DFT results

Task: estimate the DFT (PBEsol) result for chlorine incorporated on the oxygen sublattice (ClO) (site 1 of 2) in Sr2AlNbO6 (strontium aluminum niobate) (I4/m) (1 in 24).
Answer: substitution energy 4.78 eV

Task: estimate the DFT (r2SCAN) result for hafnium incorporated on the vanadium sublattice (Hf_V) in Pt4 V1 (C2/m) (1 in 6).
Answer: lattice constant a 8.783 Å, lattice constant b 3.886 Å, lattice constant c 6.210 Å, mean distance from the doped site to its 12 nearest neighbours 2.801 Å and change in volume per atom 1.543 %

Task: estimate the hybrid DFT (HSE06) result for Mo3W5N8 (C2/m) (remark: doubtful: it includes the strain energy of another functional's geometry).
Answer: formation energy -0.24 eV/atom

Task: estimate the hybrid DFT (HSE06) result for Al1 As4 In5 P2 (P1).
Answer: formation energy -0.39 eV/atom

Q: What does DFT (PBEsol) give for the (100) surface of BaMn2PAs (I4mm) (5.7 Å film)?
A: The density of states within about 0.2 eV of the Fermi level is 0.683 states/eV per atom, the spin polarisation near the Fermi level is -29.71 % and the largest spin moment on one atom is 2.785 μB.

Q: What does DFT (r2SCAN) give for Sr2Ni4MgZn5 (Cmmm)?
A: The formation energy is -0.19 eV/atom.

Q: What does HSEsol+SOC give for a (11-20) slab of BaSiF6 (barium hexafluorosilicate) (R-3m) (7.2 Å film)?
A: The electron affinity is 1.22 eV.

Task: estimate the r2SCAN+rVV10 result for a neutral S vacancy (site 4 of 7) in Hf3ZrS7Se (Pm) (24-atom cell, from the pure elements).
Answer: formation energy 4.63 eV

Task: estimate the DFT (LDA) result for a 2D slab of As1 P5 (Cm) (3 layers).
Answer: electron effective mass 0.18 m_e

Task: estimate the DFT (r2SCAN) result for the (100) surface of LaNiAs2 (P4/nmm) (9.9 Å film).
Answer: work function 3.74 eV

Q: What does DFT (PBEsol) give for vanadium incorporated on the titanium sublattice in Ti1 W2 (Fd-3m) (1 in 8)?
A: The substitution energy is 1.08 eV.

Q: What does PET-OMat-S (machine-learned potential) give for GeSe (germanium selenide) (P63/mmc)?
A: The volume is 22.8 Å³/atom.
When GeSe (Pnma) is measured, the volume is 22.91 Å³/atom (diffraction).

Task: estimate the SevenNet-0 (machine-learned potential) result for Al substituting for V in B2 VRu (Pm-3m) (1 in 16).
Answer: substitution energy -1.51 eV

Task: estimate the HSE03 result for Ti5Te (Cmmm).
Answer: density of states within about 0.2 eV of the Fermi level 0.855 states/eV per atom

Task: estimate the DFT (r2SCAN) result for Si substituting for Ru in L12 NbRu3 (Pm-3m) (1 in 24).
Answer: density of states within about 0.4 eV of the Fermi level 0.982 states/eV per atom

Task: estimate the DFT (r2SCAN) result for Bi1 La2 Pd4 Sb3 (P-4m2).
Answer: density of states within about 0.4 eV of the Fermi level 0.404 states/eV per atom